| Compound | Space group | lab value | Theory | Result |
|---|---|---|---|---|
| Cd2UF8 | I-42m | - | r2SCAN+U | net magnetic moment μ 0.18 μ_B/atom |
| ScNi2Sb2 | P4/nmm | - | DFT-r2SCAN | average Bader charge of Sc 1.59 e; average Bader charge of Ni -0.49 e; average Bader charge of Sb -0.31 e |
| PdH | Fm-3m | bulk modulus 147 GPa (X-ray diffraction to 100 GPa) | DFT-r2SCAN | bulk modulus B 188 GPa |
| C13H19NO4S | P2_1 | - | r2SCAN+rVV10 | m*h,b 6.0 mₑ; mh* along a 30 mₑ |
| Sr2PdAuIn4 | Amm2 | - | DFT-r2SCAN | (ρλ)_max (worst transport axis) 22.2 ×10⁻¹⁶ Ω m² |
| C6H8N2O3 | P-1 | - | r2SCAN + SOC | band gap Eg including spin-orbit coupling (r2SCAN) 3.13 eV |
| Sr2Zn7Si | P-4m2 | - | DFT-r2SCAN | CIE 1976 lightness 84; redness (a*) -4; CIELAB b* 11; metric chroma C*ab 12 |
| Sc4Zr2In3N3 | C2/c | - | DFT-r2SCAN | mean atomic volume 17.3 Å^3/atom |
| Sc2AlGe2 | Immm | - | DFT-r2SCAN | bulk modulus B 95 GPa |
| MgRh3In3 | R-3m | - | DFT-r2SCAN | net magnetization 0.047 T; spin polarisation at the Fermi level 24 % |
| Cs2RbRuO4 | C2 | - | DFT-r2SCAN | principal component of the electric field gradient at the rubidium site 7.42 ×10²¹ V/m²; EFG asymmetry parameter η at the Rb site 0.96; abs(CQ) for Rb 23.9 MHz; highest nuclear quadrupole resonance frequency of rubidium 13.7 MHz; principal component of the electric field gradient at the ruthenium site 1.11 ×10²¹ V/m²; EFG asymmetry parameter η at the Ru site 0.07 |
| K3MgIr2O9 | P6_3/mmc | - | DFT-r2SCAN | average Bader charge of K 0.87 e; average Bader charge of Mg 1.78 e; average Bader charge of Ir 2.28 e; average Bader charge of O -0.99 e |
| Y4SnSb2Se | P2/m | - | r2SCAN+rVV10 | modulus of rigidity (G) 39.2 GPa; modulus of elasticity 98.2 GPa; Poisson's ratio 0.25; ρ 5.85 g cm⁻³; incompressibility K 65.7 GPa; A^U 1.2 |
| Na2BO2(OH) | Pnma | - | DFT-r2SCAN | bulk modulus B 53 GPa |
| ScCoSi2 | Pnma | - | DFT-r2SCAN | unscreened Drude plasma frequency ħω_p 2.30 eV; smallest eigenvalue of the unscreened plasma frequency tensor 1.18 eV; lowest plasmon energy 18.69 eV; solar absorptance of an opaque sample 48 %; fraction of daylight transmitted by a 10-nm-thick film 17 %; spectral width of the hyperbolic regime 0.00 eV |
| BaZrGe2O7 | C2 | - | r2SCAN shifted to the HSE06 gap | refractive index (589 nm, 15° from c) 1.83; refractive index nb at 589 nm 1.85; n(589 nm) at 24° from the a axis 1.87 |